DFT results

CHP (R3m), (112̄0)-oriented surface
functional: r2SCAN+rVV10
ionization potential: 4.8 eV

AgThAsO (P4/nmm)
functional: DFT-r2SCAN
formation energy: -2.0 eV/atom

NaHfO₅As (C2/c)
functional: DFT-HSE06
calculated band gap: 5.0 eV

InNi₃C (P6₃/mmc)
functional: DFT-r2SCAN
volume: 11 Å³/atom

Al₃Cd₂Cu₃Te₆Se₂ (P2)
functional: DFT-r2SCAN
magnetic moment: 0.0 μB/atom

Al₁₈Zn₂Hf₃Mg (Pmm2)
functional: DFT-r2SCAN
shear modulus: 61 GPa
Young's modulus: 151 GPa

BiK₃Se₃ (P2₁3)
functional: r2SCAN+rVV10
volume: 32 Å³/atom
measured: volume 32.79 Å³/atom (100 K, diffraction)

KBiO3 (P6322)
functional: r2SCAN+rVV10
density: 5.81 g/cm³
energy above competing phases: 8 meV/atom
cohesive energy: 3.71 eV/atom

Nb₈Li₂₃O₃₂ (Cm), (010)-oriented surface, on: anion
functional: DFT-r2SCAN
adsorption energy of H on an anion: -2.73 eV

Th₅Mn₂Ni₂N₉ (Immm), (001)-oriented surface
functional: r2SCAN+rVV10
surface energy: 1.6 J/m2

Ni2Cu2Zn3Sn (R-3m), (01-18) surface
functional: DFT-r2SCAN
adsorption energy of whole H2 in r2SCAN: -0.13 eV

PtCu₂K₂S₄ (C2/m)
functional: DFT-r2SCAN
density: 4.89 g/cm³
energy above competing phases: 78 meV/atom
cohesive energy: 3.71 eV/atom

V₂S₅ (P3̄m1)
functional: r2SCAN+rVV10
bulk modulus: 30 GPa

Al₅MnEr₆O₁₈ (P2₁)
functional: r2SCAN0
volume: 10 Å³/atom

Sr4CrO6 (R-3c)
functional: DFT-r2SCAN
density: 5.20 g/cm³
cohesive energy: 5.34 eV/atom

ZnPt₅Ta (P4/mmm)
functional: DFT-PBEsol
magnetic moment: 0.0 μB/atom